Calculated properties

| formula | space group | case | expt. | method | volume [Å³/atom] |
|---|---|---|---|---|---|
| rhombohedral MoAg | R-3m | - | - | GGA-PBEsol | 15.8 |
| CdI2-type titanium(IV) telluride | - | +3% biaxial strain in the (0001) plane | unstrained TiTe2 (P-3m1): volume = 26.76 Å³/atom (diffraction) | DFT-LDA | 25.6 |
| orthorhombic Pb2HfTiS6 | Amm2 | - | - | optB88-vdW | 24.4 |
| Nb3MoCo12 | P4/mmm | -1% biaxial strain in the (001) plane | - | SevenNet-0 (machine-learned potential) | 12.0 |
| rhombohedral InAlTe2 | R-3m | -2.4% uniaxial strain along [11-20] | - | GGA-PBEsol | 27.8 |
| LaRu3Pb2 | P6/mmm | at 1.5 GPa | - | SevenNet-l3i5 (machine-learned potential) | 21.3 |
| hexagonal LaCl3 | P63/m | - | - | CHGNet 0.3.0 (machine-learned potential) | 27.5 |
| YPb3 | Pm-3m | - | volume = 27.89 Å³/atom (diffraction) | GGA-PBEsol | 27.6 |
| orthorhombic Pb4SSe2Te | Pmm2 | at 1.5 GPa | - | GGA-PBEsol | 28.2 |
| cubic strontium zirconium oxide | - | - | SrZrO3 (Pnma): volume = 13.79 Å³/atom (diffraction) | revPBE | 14.8 |
| orthorhombic Sn4GeSi3 | Pmm2 | +1.2% biaxial strain in the (010) plane | - | r2SCAN meta-GGA | 28.0 |
| orthorhombic VWGe4 | Pmc21 | - | - | rSCAN | 15.4 |
| TiMo3Se8 | Imm2 | - | - | rev-vdW-DF2 | 20.7 |
| trigonal CdHgS2 | P3m1 | -2% uniaxial strain along [0001] | - | Stillinger-Weber (force field) | 24.7 |
| cubic Y3TlZnP4 | P-43m | at 2 GPa | - | r2SCAN meta-GGA | 28.9 |
| tetragonal YCuCoP2 | I-4m2 | -1.5% uniaxial strain along [001] | - | DFT-LDA | 13.5 |